Computed values

DFT-r2SCAN predicts that Pb2HfO4 (#135) has a hole mass (harmonic mean over directions) of 0.999 m_e.
TM predicts that PdCu (#166) has a volume of 13.0 Å³/atom. As measured, PdCu (Pm-3m) has a volume of 13.34 Å³/atom (diffraction).
DFT-PBEsol predicts that Y2TeSe (R3m) (-0.75% uniaxial strain along [11-20]) has a volume of 25.4 Å³/atom.
SCAN+rVV10 predicts that NbRh (#123) has a density of states within about 0.2 eV of the Fermi level of 0.761 states/eV per atom and a mean Fermi velocity of 6.441 10⁵ m/s.
BEEF-vdW predicts that Sn2CGe (#42) has a density of states within about 0.2 eV of the Fermi level of 0.328 states/eV per atom and a mean Fermi velocity of 7.240 10⁵ m/s.
DFT-r2SCAN gives Ti3CuAl2 (#10) an electron-phonon coupling constant λ of 0.477 and an electrons' mean free path at 300 K of 3.213 nm.
DD-RSH-CAM predicts that beta-cristobalite-type GeO2 (#122) (+2% biaxial strain in the (001) plane) has a calculated smallest direct gap of 8.646 eV. Experimentally, unstrained GeO2 (rutile, P42/mnm) has a band gap of 4.68 eV.
DFT-r2SCAN gives TiMn3Au8 (Immm) a density of states within about 0.4 eV of the Fermi level of 0.365 states/eV per atom, a spin polarisation near the Fermi level of 9.34 %, a highest zone-centre vibration of the computed cell of 224.0 cm⁻¹, a largest spin moment on one atom of 4.292 μB and an energy of mixing from MnAu2 and TiAu2 in the I4/mmm structure of 0.997 meV/atom.
HSE06+D3(BJ) gives FeOCl-type TiNBr a volume of 17.4 Å³/atom. Experimentally, it has a volume of 18.26 Å³/atom (diffraction).
r2SCAN+SOC predicts that Ba2Au (#164) (+1.5% shear strain between [11-20] and [0001]) has a density of states within about 0.2 eV of the Fermi level of 0.830 states/eV per atom, a mean Fermi velocity of 4.005 10⁵ m/s, an energy relative to the unstrained cell of 0.126 meV/atom and a shear stress of 0.056 GPa.
DFT-PBEsol gives CaIn2TiO6 (R3) (at 3 GPa) a volume of 12.1 Å³/atom.
DFT (LDA) predicts that Li2InBiTe4 (P2/m) has a calculated band gap of 0.00 eV.
DFT-r2SCAN predicts that LaCu4In (#216) has a volume of 16.6 Å³/atom.
DFT-r2SCAN gives RhCdIn (Imma) a density of states within about 0.4 eV of the Fermi level of 0.334 states/eV per atom and a highest zone-centre vibration of the computed cell of 232.8 cm⁻¹.
DFT-PBEsol gives BaCu2 (#191) (remark: without LO-TO splitting) a highest zone-center phonon of 165 cm-1.
DFT-r2SCAN gives CaHfTiPt2 (#119) a density of 10.18 g/cm³, a mean distance to the nearest neighbour of 2.780 Å, a lattice constant a of 4.475 Å, a lattice constant c of 10.70 Å and a mean distance from the Hf site to its 4 nearest neighbours of 2.618 Å.
DFT-r2SCAN predicts that LaYGaAl (#38) has a density of states within about 0.2 eV of the Fermi level of 0.688 states/eV per atom, a mean Fermi velocity of 2.520 10⁵ m/s, a Drude plasma energy (mean over directions) of 2.244 eV and a resistivity times mean free path, ρλ (mean over directions) of 28.27 10⁻¹⁶ Ω m².
SevenNet-0 (machine-learned potential) predicts that LuNbO4 (#216) (remark: without LO-TO splitting) has a highest zone-center phonon of 957 cm-1.
SCAN+rVV10 gives CdZnSi2Sb4 (#82) a hole mass (harmonic mean over directions) of 0.096 m_e.
DFT-PBEsol gives ZrTaB4 (#71) a bulk modulus of 284 GPa.
DFT (LDA) predicts that KZn2BO3Cl2 (#155) has a lowest optical phonon at the zone centre (negative if imaginary) of 45.73 cm⁻¹.
DFT-PBEsol predicts that BeZnGe2N4 (I-4) (at 1.5 GPa) has a static dielectric constant of 10.1.
optB88-vdW predicts that Ti3SSe5 (#156) has a density of states within about 0.2 eV of the Fermi level of 0.327 states/eV per atom.
DFT (LDA) predicts that Pb7S2Se2Te3 (#166) (remark: doubtful: it includes the strain energy of another functional's geometry) has a formation energy of -0.45 eV/atom.